{"compound": "monoclinic ZrSnSe4", "space_group": "P2/m", "system": "P_Se (next to 2 Sn and 1 Zr), 1 out of 16", "method": "DFT-LDA", "remark": "doubtful: it includes the strain energy of another functional's geometry", "ΔE_sub [eV]": 1.63}
{"compound": "(001) cristobalite-type germanium dioxide surface", "space_group": "P41212", "system": "d_slab = 5.4 Å", "method": "HSE06@PBE", "calculated E_gap [eV]": 3.81, "observed": "bulk GeO2 (rutile, P42/mnm): band gap = 4.6 eV (single crystal, spectroscopic ellipsometry)"}
{"compound": "SiO2", "space_group": "C2221", "system": "(110) surface, 4.3 Å film", "method": "DFT-LDA", "calculated lowest direct band-gap energy E_dir [eV]": 5.514, "observed": "bulk SiO2 (P42/mnm): optical gap = 8.75 eV (single crystal, 290 K, optical absorption threshold)"}
{"compound": "tetragonal TiRuNiAl", "space_group": "P4mm", "method": "DFT (PBEsol)", "stiffness matrix element C13 [GPa]": 125.0, "stiffness matrix element C33 [GPa]": 345.8, "stiffness matrix element C44 [GPa]": 89.64, "isotropic Poisson ratio (VRH)": 0.291, "longitudinal wave velocity of the polycrystalline aggregate [km s⁻¹]": 6.653, "isotropic aggregate VS [km s⁻¹]": 3.614}